Calculated properties

crystal & space group & case & method & remark & result & lab value \\
\hline
GeO$_8$SiSn$_2$ & P2/m & under biaxial strain of +4.5% in the (001) plane & PBEsol & - & calculated minimum direct band gap 0.970 eV & - \\
InPbTe & R$\bar{3}$m & - & r2SCAN+rVV10 & doubtful: it includes the strain energy of another functional's geometry & ΔE$_f$ -0.14 eV atom⁻¹ & - \\
orthorhombic perovskite O$_3$SnSr & Pnma & +2% [010] uniaxial strain & revPBE+D3(BJ) & - & hole effective mass (harmonic mean over directions) 2.286 mₑ & - \\
MoS$_3$SeW & P3m1 & under biaxial strain of +2% in the (0001) plane & r2SCAN+D3(BJ)-ATM & - & electron effective mass 0.40 mₑ & - \\
CdInO$_4$Sc & R3m & - & PBEsol & - & ΔE$_f$ -2.14 eV atom⁻¹ & - \\
As$_3$B$_2$Ga & Imm2 & ε$_{biax}$ = +1% in the (001) plane, all other strains zero & PW91 & - & electron effective mass 0.28 mₑ & - \\
Hg$_2$SSe & P3m1 & - & PET-OMAD-S+D3(BJ) (machine-learned potential) & - & ΔE$_f$ -0.18 eV atom⁻¹ & - \\
HfO$_2$ & P4$_2$/nmc & under biaxial strain of +2% in the (001) plane & SevenNet-0 (machine-learned potential) & - & E$_{strain}$ 15.44 meV per atom; mean in-plane stress σ$_∥$ (positive = tensile) 10.80 GPa & - \\
Ge7S3Se4 & R3m & R3m order with 29% unlike pairs & MACE-MPA-0 (machine-learned potential) & - & G$_H$ 17.09 GPa; E$_{VRH}$ 44.54 GPa; elastic constant C$_{11}$ 84.21 GPa; elastic constant C$_{12}$ 28.26 GPa; elastic constant C$_{13}$ 29.67 GPa; elastic constant C$_{33}$ 34.11 GPa & - \\
MoSiC2 & P3m1 & +2% biaxial strain in the (10-10) plane & r2SCAN & - & mean atomic volume 11.9 Å3/atom & - \\
O$_5$Ta$_2$ & Cmmm & ε$_{biax}$ = +2% in the (100) plane, all other strains zero & rVV10 & - & calculated minimum direct band gap 2.713 eV & unstrained O5Ta2 (Amm2): band gap = 4.0 eV (powder, diffuse reflectance) \\
MgO$_3$Zn$_2$ & P3m1 & - & rigid-ion Morse (force field) & - & G$_H$ 35.09 GPa; E$_{VRH}$ 97.18 GPa; elastic constant C$_{11}$ 210.3 GPa; elastic constant C$_{12}$ 114.5 GPa; elastic constant C$_{13}$ 97.05 GPa; elastic constant C$_{33}$ 227.4 GPa & - \\
Co$_3$Fe & Pm$\bar{3}$m & - & PW91 & - & mean atomic volume 11.2 Å3/atom & - \\
delta-Al$_3$Pd$_2$ & - & - & PBEsol & - & density of states within about 0.2 eV of the Fermi energy 0.233 states/eV per atom; free-carrier plasma energy averaged over all directions 5.868 eV; intraband plasma energy for polarisation parallel to the basal plane 6.243 eV; ω$_p$ ∥ c 5.034 eV; direction-averaged ρλ 13.99 10⁻¹⁶ Ω m²; ρλ perpendicular to the c-axis 12.43 10⁻¹⁶ Ω m² & - \\
Al$_4$As$_3$Ga$_2$Sb$_3$ & Cm & +4.5% shear, axes [100] and [010] & PBEsol & - & calculated band-gap energy 0.30 eV & - \\
GeSi$_5$Sn$_2$ & Cm & - & GFN1-xTB (tight binding) & - & incompressibility 53 GPa & - \\
CuAu-ordered AsGa$_2$Sb & - & under an applied pressure of 4 GPa & PBEsol & doubtful: the gap is so narrow that the bands may be crossed or inverted & calculated band-gap energy 0.10 eV & GaAs0.5Sb0.5 (alloy, F-43m) at ambient pressure: band gap = 0.81 eV \\
AsBi$_3$Nb$_2$Ta$_2$ & C2 & under biaxial strain of -1% in the (001) plane & LDA & doubtful & E$_{strain}$ 4.535 meV per atom & - \\
GeO$_4$Si & Cmmm & - & HSE06@PBE & - & calculated minimum direct band gap 5.043 eV & - \\
Pt2AgCu3 & Pm & - & EAM (force field) & - & mean atomic volume 13.5 Å3/atom & - \\
Co$_2$NiSi$_2$V & P2$_1$/m & +0.5% [001] uniaxial strain & PBEsol & - & density of states within about 0.4 eV of the Fermi energy 0.872 states/eV per atom; E$_{strain}$ 0.190 meV per atom; uniaxial stress (tension positive) 1.178 GPa & - \\
NiPtV & Imm2 & under biaxial strain of -3.6% in the (010) plane & PBEsol & - & calculated band-gap energy 0.00 eV & - \\
TlGaTe2 & I4/mcm & -1.5% uniaxial strain along [001] & PBEsol & - & ⟨ε$_⊥$⟩ 0.442 % & - \\
cubic BaO$_3$Ti & Pm$\bar{3}$m & - & WC & - & ΔE$_f$ -3.19 eV atom⁻¹ & BaO3Ti (P4mm): formation enthalpy = -1659.8 kJ/mol (298 K) \\